Simulation summary

compound; space group; system; functional; remark; result; expt.
rock-salt LiCl; -; -; HSE06 hybrid DFT; -; calculated band gap 7.76 eV; band gap = 9.33 eV
palladosilicide (Pd2Si); -; -; HSEsol; -; volume 13.7 Å³ per atom; volume = 13.94 Å³/atom (diffraction)
filled skutterudite EuOs4Sb12; -; -; r2SCAN meta-GGA; -; cohesive energy 4.04 eV per atom; -
cubic elpasolite Cs2KMnF6; -; -; MS2; in the listed cell's axes, as a mean over any domains of the calculated I4/mmm structure; "elastic constant C11 69.9 GPa; elastic constant C12 20.2 GPa; elastic constant C13 20.2 GPa; elastic constant C33 69.9 GPa; elastic constant C44 14.4 GPa; elastic constant C66 14.4 GPa"; -
tetragonal EuVO4; I41/amd; -; optB88-vdW; -; volume 14.2 Å³ per atom; -
inverse Heusler Fe2CoGa; -; -; GGA-PBE; -; formation energy -0.14 eV per atom; -
Ca5(BO3)3F; Cm; -; HSE06+D3; -; calculated least direct gap 6.15 eV; -
tetragonal Fe2Ge3; P-4c2; -; r2SCAN+D3; -; "lattice constant a 5.535 Å; lattice constant c 8.960 Å"; a = 5.585, c = 8.94 Å
δ3-MoN; -; -; RPBE; -; formation energy -0.23 eV per atom; MoN (phase not stated): formation enthalpy = -17 kcal/mol, or -0.369 eV/atom
Cs2ZnGe3Se8; P212121; on the r2SCAN+rVV10 structure; G0W0 from HSE06; -; calculated band gap 3.06 eV; band gap = 2.31 eV (orthorhombic)
alpha-MoSi2; I4/mmm; -; revPBE+D3; -; formation energy -0.74 eV per atom; formation enthalpy = -0.455 eV/atom (298 K, Knudsen effusion)
α-CuN3; -; at the r2SCAN geometry; r2SCAN with independent particles and G0W0's gap, at long wavelengths; -; birefringence 1.07; -
tetragonal VMoO5; P4/n; -; r2SCAN+D3; D3 may have made this false; volume 12.9 Å³ per atom; volume = 13.30 Å³/atom (diffraction)
monoclinic CsSbS2; P21/c; -; r2SCAN meta-GGA; -; "lattice constant a 7.813 Å; lattice constant b 9.889 Å; lattice constant c 7.128 Å; cell angle β 101.54 degrees"; a = 7.715, c = 7.059 Å (structure determination, on the paper's own axes)
tetragonal Mn2B; I4/mcm; -; vdW-DF3-opt2; -; formation energy -0.44 eV per atom; formation enthalpy = -91.6 kJ/mol (tetragonal, 298 K)
rock-salt RbI; -; -; HSE06 hybrid DFT; -; lattice constant a 7.453 Å; a = 7.33 Å (rock salt, 298 K)